Calculated properties

crystal	space group	case	method	remark	result	experimental value
beta-indium(II) selenide	-	-	rev-vdW-DF2	-	calculated largest energy gap near the Fermi level 0.225 eV; calculated energy of the lowest unoccupied state relative to the highest occupied state 0.225 eV	band gap 1.34 eV (single crystal, 17 K, optical absorption edge)
Zr4NiS8	C2/m	neutral S vacancy (site 3 of 3), 26-atom cell	r2SCAN	-	average DOS within approximately ±0.4 eV of the Fermi level 0.402 states/eV per atom	-
ordered PuAs₀.₇₅P₀.₂₅	Pm-3m	Zn(P) center, 1/4 substitution	r2SCAN	doubtful: the cell isn't fully relaxed	average DOS within approximately ±0.4 eV of the Fermi level 1.311 states/eV per atom; spin polarization near E_F 96.52 %; total magnetization of the cell 82.98 μB; largest single-site spin moment (m_max) 4.810 μB	-
orthorhombic perovskite GaYO₃	-	-	PBEsol	-	isotropic aggregate V_S 3.732 km s⁻¹; elastic-constant Debye temperature T_D 559.6 K	-
ordered HfSn₀.₅Ge₀.₅O₄	P2/m	Ge(Hf) (q = 0) center, cell size N_atoms = 24	r2SCAN	-	calculated largest energy gap near the Fermi level 2.273 eV; calculated energy of the lowest unoccupied state relative to the highest occupied state 2.273 eV	-
Sc2HfP2	P4/mbm	Cl substituting for P, 1 in 16	TASK	-	average DOS within approximately ±0.4 eV of the Fermi level 0.606 states/eV per atom	-
NpY₃Sb₄	Pm-3m	-	HISS	-	average DOS within approximately ±0.4 eV of the Fermi level 0.397 states/eV per atom; spin polarization near E_F 63.10 %; largest single-site spin moment (m_max) 3.362 μB	-
AlV₂N (11-20)	P6₃/mmc	slab thickness = 5.7 Å	PBEsol	-	workfunction 3.87 eV	-
SnAu₂BaS₄	I222	-	PET-OMat-S (machine-learned potential)	-	isotropic shear modulus μ (Hill approximation) 8.88 GPa; VRH-averaged elastic modulus E 23.85 GPa; Poisson's ratio (Hill) 0.343; polycrystalline longitudinal elastic wave velocity v_l 2.523 km s⁻¹; isotropic aggregate V_S 1.234 km s⁻¹; elastic-constant Debye temperature T_D 136.4 K	-
AlGaMgSe₃Te	P1	-	PBEsol	-	isotropic shear modulus μ (Hill approximation) 17.70 GPa; VRH-averaged elastic modulus E 45.25 GPa; Poisson's ratio (Hill) 0.278; polycrystalline longitudinal elastic wave velocity v_l 3.652 km s⁻¹; isotropic aggregate V_S 2.024 km s⁻¹; elastic-constant Debye temperature T_D 224.7 K	-
Ca2Pt3NiGe4	P-4m2	-	r2SCAN	-	lattice constant a 4.270 angstrom; c-axis length 10.03 angstrom	-
AuCo₃Sb₁₂	R-3	-	r2SCAN+rVV10	-	average DOS within approximately ±0.4 eV of the Fermi level 0.422 states/eV per atom	-
Zn₃Rh₂IrZr₃	P-62m	-	HSE06	-	calculated band gap 0.00 eV	-
Zr6ZnSb2	P-62m	(10-10) surface, 13.2 Å film	BEEF-vdW	-	calculated band gap 0.00 eV	-
CoCuK₂H₆ (11-20)	P-3m1	slab thickness = 8.3 Å	HSE06	-	calculated lowest direct band-gap energy E_dir 2.282 eV	-
PtAu3	Pmm2	-	HSE06	-	average DOS within approximately ±0.4 eV of the Fermi level 0.310 states/eV per atom	-